Simulation summary

Q: What does HSE give for CaGe2O5 (P-1, #2)?
A: The calculated Eg^dir is 4.74 eV and the calculated band-gap energy (incl. SOC) is 4.71 eV.

Q: What does HSE give for TbBiSe3 (terbium bismuth selenide) (R3m, #160) (remark: 4f levels left out)?
A: The calculated Eg^dir is 1.71 eV.

Q: What does HSE06+D3 give for Cu2MgSiSe2S2 (Pmn21)?
A: The calculated Eg^dir is 2.63 eV, the crystallographic density Dx is 4.25 g/cm3 and the energy above the lowest-energy combination of other phases is 23 meV per atom.

Q: What does HSE give for SnTaO3 (tin tantalum oxide) (C2, #5)?
A: The calculated Eg^dir is 0.10 eV.

Task: estimate the HSE result for antifluorite dilithium selenide (Fm-3m, #225).
Answer: calculated Eg^dir 4.39 eV and calculated band-gap energy (incl. SOC) 3.68 eV

Q: What does HSEsol give for ZnSc2Se4 (Fd-3m)?
A: The calculated Eg^dir is 0.88 eV, the crystallographic density Dx is 4.82 g/cm3 and the energy above the lowest-energy combination of other phases is 14 meV per atom.
Experiment gives it a band gap of 1.35 eV (powder, diffuse reflectance).

Q: What does HSE give for potassium dititanate (C2/m, #12)?
A: The calculated Eg^dir is 5.06 eV.

Q: What does HSE give for Ti3GeO8 (C222, #21)?
A: The calculated Eg^dir is 4.07 eV, the calculated band-gap energy (incl. SOC) is 4.05 eV, the crystallographic density Dx is 4.29 g/cm3 and the energy above the lowest-energy combination of other phases is 27 meV per atom.